Benchmark for LuZrSb (I4/mmm)

Lattice constant a: calculated: DFT (PBE) 4.248 Å | experiment: 4.178 Å (powder X-ray diffraction)
Lattice constant c: calculated: DFT (PBE) 16.24 Å | experiment: 15.952 Å (powder X-ray diffraction)